* NiPdSi (P3m1): PBEsol bulk modulus K 121 GPa
* Tl3NS3 (R3m): PET-MAD-S 1.6 (machine-learned potential) bulk modulus K 21 GPa
* Sc2Sn2Te5 (Cm): PBE bulk modulus K 35 GPa
* NiAg2Cu3 (C2/m): PET-OMat-S (machine-learned potential) bulk modulus K 128 GPa
* Ga5As4Sb (Cm): PET-OMAD-S+D3(BJ) (machine-learned potential) bulk modulus K 65 GPa
* ordered Mg0.5Cd0.5Te (I-42d): PBEsol bulk modulus K 38 GPa
* ordered Hf0.75Zr0.25N (Imm2): PET-MAD-S 1.6 (machine-learned potential) bulk modulus K 216 GPa
* MoWSTe2Se (Pmn2_1): PET-OMAD-S+D3(BJ) (machine-learned potential) bulk modulus K 72 GPa
* AlGa3InBP6 (P1): PBEsol bulk modulus K 90 GPa
* Ti2CuAl (Pmmm): PET-OMAD-S (machine-learned potential) bulk modulus K 114 GPa
* Sn6CuAu5 (C2/m): MACE-MPA-0 (machine-learned potential) bulk modulus K 73 GPa
* CuCo (C2/m): MEAM (force field) bulk modulus K 172 GPa
* Si8C7Ge (Pm): PET-MAD-S 1.6 (machine-learned potential) bulk modulus K 192 GPa
* Nb2ZrCN2 (I4/mmm): MACE-MPA-0 (machine-learned potential) bulk modulus K 291 GPa
* BiSb3Se2Te4 (R3m): PET-MAD-S 1.6+D3(BJ) (machine-learned potential) bulk modulus K 34 GPa
* rock-salt SrS (Fm-3m): PET-OMAD-S+D3(BJ) (machine-learned potential) bulk modulus K 57 GPa [experiment: bulk modulus = 58 GPa]
* CrKSb2S7 (C2): MACE-MPA-0 (machine-learned potential) bulk modulus K 12 GPa
* MoCr2O9 (Cmmm): PET-MAD-S 1.6 (machine-learned potential) bulk modulus K 174 GPa
* wurtzite MgS (P63mc): PBEsol bulk modulus K 58 GPa [experiment: MgS (Fm-3m): bulk modulus = 78.9 GPa (powder, high-pressure equation of state)]
* rock-salt YN: PBE bulk modulus K 160 GPa
* SnHfS2Se2 (Pm): SevenNet-0+D3(BJ) (machine-learned potential) bulk modulus K 37 GPa
* Al4MoTi (P2/m): EAM (force field) (remark: doubtful: it relaxed to a cell whose proportions differ from the given one's by over 8%) bulk modulus K 53 GPa
* ordered NiGe0.5Si0.5 (Pmn2_1): PBEsol bulk modulus K 168 GPa
* Hg2Cd2SSe3 (Pm): Stillinger-Weber (force field) bulk modulus K 55 GPa